DFT results

CaAg2SiSeS3 (P1) | DFT-PBEsol | volume: 21.2 Å³ per atom
monoclinic Al₃GaN₃As (Cm) | PET-MAD-S 1.6 (machine-learned potential) (remark: without LO-TO splitting) | highest zone-center phonon frequency: 672 cm⁻¹
rhombohedral zinc sulfide ZnS (R3m), +3% biaxial strain in the (0001) plane | DFT-HSE06 | lowest optical phonon at the zone centre (negative if imaginary): 58.71 cm⁻¹
SrBi2O4 (C2/m) | r2SCAN+D3(BJ) | volume: 17.9 Å³ per atom
wurtzite InSb | rev-vdW-DF2 (remark: without LO-TO splitting) | highest zone-center phonon frequency: 169 cm⁻¹ [measured: InSb (zincblende, F-43m): highest zone-centre phonon = 179.6 cm⁻¹ (300 K, polarized micro-Raman)]
triclinic manganese platinum selenide MnPtSe₄ (P-1) | rVV10 | bulk modulus: 45 GPa
monoclinic silver tin lead bromide Ag₂SnPbBr₆ (Cm), +2% biaxial strain in the (001) plane | DFT-r2SCAN | volume: 37.5 Å³ per atom
MgScPt (Cmcm), -1.5% biaxial strain in the (001) plane | MN12-SX | density of states within about 0.2 eV of the Fermi level: 0.464 states/eV per atom
cubic intermetallic CaCd₂In (Fm-3m) | r2SCAN-L (remark: doubtful) | mean Fermi velocity: 10.36 10⁵ m/s
Pt3Se4Te2 (P3m1), at 2 GPa | r2SCAN+D3(BJ) | volume: 21.1 Å³ per atom
tetragonal intermetallic AlYSn₂ (I4/mmm) | DFT-PBEsol | elastic Debye temperature: 273.6 K
trigonal RhSrO₆I (P312) | BLYP (remark: without LO-TO splitting) | highest zone-center phonon frequency: 602 cm⁻¹